Calculated properties

formula	space group	case	theory	remark	result	experimental value
rhombohedral Hf3Ge3N8	R3	-	DFT-PBE	-	average volume per atom 13.7 A^3/atom	-
rhombohedral Mg2SbCl	R3m	-	PBE+D3(BJ)	-	average volume per atom 24.9 A^3/atom	-
InBiO2	P4mm	-	DFT-PBE	-	enthalpy of formation -1.03 eV/atom	-
Mg10AlBi	C2	-	vdW-DF-C09	-	average volume per atom 22.7 A^3/atom	-
hexagonal ordered Ge1.5Si1.5N4	P-6	-3% uniaxial deformation along [11-20]	DFT-PBEsol	-	energy difference ΔE with respect to the unstrained lattice 8.037 meV per atom; uniaxial normal stress (compression negative) -7.306 GPa	-
HfZrS4	P-3m1	+0.8% biaxial strain in the (0001) plane	DFT (LDA)	-	calculated direct band gap 1.251 eV	-
BaSn3O4	-	2D form	DFT-PBE	doubtful	E_vac − E_VBM 3.00 eV	-
trigonal Ta3Mo3C4	P3m1	(0001) biaxial strain, ε = +1.6%	PET-OMat-S (machine-learned potential)	-	energy difference ΔE with respect to the unstrained lattice 8.926 meV per atom; ⟨σ∥⟩ (tension positive) 7.107 GPa	-
HfZrTiSiO8	I-4m2	+2% biaxial strain in the (110) plane, other dimensions held	DFT (r2SCAN)	-	calculated direct band gap 3.953 eV	-
Pb2FeB2O6	P21/c	-	PBE+U	-	net magnetic moment μ 0.36 μB per atom	-
triclinic NaLiVF6	P1	-	PBE+U	-	largest local spin magnetic moment μ_spin 0.980 μ_B	-
tantalum diselenide	-	2D form, at the lattice parameters of MoSe2	DFT-PBEsol	-	mean nearest-neighbour (NN) spacing 2.557 Å; distance between the outermost atomic planes 3.451 Å; average Ta-site bond length (6 nearest neighbors) 2.557 Å	-
Mg6AuPd	P4/mmm	-	DFT-PBEsol	-	enthalpy of formation -0.34 eV/atom	-
NbWMoSi6	Fmm2	-	DFT (LDA)	-	D(E) averaged from about 0.2 eV below to about 0.2 eV above EF 0.285 states/eV per atom	-
V2AlO4	I41/amd	-1.5% biaxial strain in the (001) plane, other dimensions held	DFT-PBE	doubtful	D(E) averaged from about 0.4 eV below to about 0.4 eV above EF 0.352 states/eV per atom; energy difference ΔE with respect to the unstrained lattice 7.122 meV per atom	-
Ho3NiGe2	Pnma	-	DFT-PBE	-	average volume per atom 22.0 A^3/atom	-
CuPt-ordered In2AsSb	R3m	-	DFT-PBE	-	enthalpy of formation -0.17 eV/atom	-
monoclinic ordered Hf0.75Zr0.25N	C2/m	(010) plane strained biaxially by -3%, remaining dimensions unchanged	MACE-MPA-0 (machine-learned potential)	-	energy difference ΔE with respect to the unstrained lattice 46.58 meV per atom; ⟨σ∥⟩ (tension positive) -23.12 GPa	-
GaBP2	P-4m2	-	HSE06+D3(BJ)	-	calculated direct band gap 1.474 eV	-
tetragonal strontium titanium oxide	-	+3% uniaxial deformation along [001]	rigid-ion Morse (force field)	doubtful	average volume per atom 12.2 A^3/atom	unstrained SrTiO3 (I4/mcm): volume 11.84 Å³/atom (diffraction)
trigonal InGa2N3	P3m1	-1.2% uniaxial deformation along [1-100]	HSE06@PBE	-	calculated electronic band gap 1.50 eV	-
tetragonal ordered Zr0.25Ti0.75Se2	P-4m2	(100) biaxial strain, ε = +1%	GFN1-xTB (tight binding)	-	average volume per atom 23.4 A^3/atom	-
orthorhombic LiLaPbP2	Pmmm	(001) plane strained biaxially by -2.25%, remaining dimensions unchanged	DFT-PBE	-	D(E) averaged from about 0.2 eV below to about 0.2 eV above EF 0.281 states/eV per atom; ⟨σ∥⟩ (tension positive) -3.979 GPa	-
trigonal ordered GaSe0.75S0.25	P3m1	(0001) biaxial strain, ε = -1%	PBE+D3(BJ)	-	average volume per atom 23.5 A^3/atom	-
Y2CdS4	Fd-3m	at 1.5 GPa	HSE06@PBE	-	calculated direct band gap 2.061 eV	-
rhombohedral PdPt2NiSi2	R-3m	-	DFT-PBE	-	D(E) averaged from about 0.2 eV below to about 0.2 eV above EF 0.485 states/eV per atom	-
trigonal ordered In0.5Ga0.5Sb0.5As0.5	P3m1	-	PBE+D3	-	average volume per atom 29.7 A^3/atom	-
rhombohedral ordered PbS0.5Se0.5	R-3m	initial symmetry: Cm (No. 8)	DFT-PBE	-	structural energy difference relative to the R-3m form 0.00 meV per atom	-
monoclinic ordered CdS0.75Te0.25	Cm	-	DFT-PBEsol	-	electron band mass 0.09 m0	-
hexagonal ScRe6Ge6	P6/mmm	-	RPBE	-	D(E) averaged from about 0.4 eV below to about 0.4 eV above EF 0.781 states/eV per atom	-
polar orthorhombic zirconium oxide	-	(001) biaxial strain, ε = +2%	rigid-ion Morse (force field)	-	energy difference ΔE with respect to the unstrained lattice 16.99 meV per atom; ⟨σ∥⟩ (tension positive) 11.57 GPa	-
rhombohedral TaBGe2	R3m	-	DFT-PBE	-	D(E) averaged from about 0.2 eV below to about 0.2 eV above EF 0.298 states/eV per atom; Fermi-surface average of vF 7.398 10⁵ m/s	-